DFT results

| Compound | Symmetry | Case | Theory | Remark | Result | experimental value |
|---|---|---|---|---|---|---|
| InSb-IV | Cmcm | - | r2SCAN+rVV10 | - | mass per unit volume 7.03 g cm⁻³; ΔE vs. competing phases 136 meV atom⁻¹; cohesive energy E_c 2.79 eV per atom; electronic density of states at the Fermi level N(E_F) 0.32 per eV per atom | InSb (F-43m): cohesive energy 523 kJ/mol; InSb (cubic -43m, F-43m): density 5770 kg/m³ |
| hexagonal N5NbNiTi2 | P-6m2 | - | DFT-r2SCAN | the magnetic order is undecided | magnetization M 0.0 μB per atom | - |
| monoclinic AuGaO5Pd2 | P21/m | - | r2SCAN+rVV10 | - | calculated min. direct gap 0.40 eV | - |
| orthorhombic BiCdNa3O | Cmcm | - | r2SCAN with spin-orbit coupling | - | signed inversion gap at the r2SCAN level (positive if normal, negative if inverted) -0.54 eV | - |
| Ir3BSb | P21/m | - | r2SCAN+rVV10 | - | ΔH_f -0.1 eV per atom | - |
| Cu2OsRe3S8 | I-42m | (100) surface | DFT-r2SCAN | - | surface formation energy 0.5 J/m² | - |
| (111) antiferroelectric CKN surface | - | - | DFT-r2SCAN | - | surface formation energy 0.2 J/m² | - |
| (10-12) hexagonal epsilon-NNb surface | - | - | DFT-r2SCAN | - | surface formation energy 1.7 J/m² | - |
| pyrochlore Cd2O7Os2 | - | - | DFT-HSE06 | - | calculated min. direct gap 1.66 eV; mass per unit volume 9.02 g cm⁻³ | smallest direct gap 0.15 eV (cubic pyrochlore, single crystal, optical conductivity) |
| Mg4HfN4 | P1 | - | DFT-r2SCAN | - | cell volume per atom 12 Å^3/atom | - |
| (010) orthorhombic MgTe2Zn surface | Pna21 | - | DFT-r2SCAN | - | surface formation energy 0.3 J/m² | - |
| trigonal Bi2CrS4 | P3 | - | r2SCAN+rVV10 | - | ΔH_f -0.6 eV per atom | - |
| Hf2Ta5W6 | R-3m | - | DFT-r2SCAN | - | G 85 GPa; modulus of elasticity 227 GPa | - |
| rhombohedral P4S10 | R3 | - | r2SCAN+rVV10 | - | G 4 GPa; modulus of elasticity 10 GPa | - |
| NaMgAlIrO6 | P312 | - | DFT-HSE06 | - | calculated bandgap 1.9 eV | - |
| monoclinic Bi3GaTe6 | P21/c | - | r2SCAN+rVV10 | - | ΔH_f -0.3 eV per atom | - |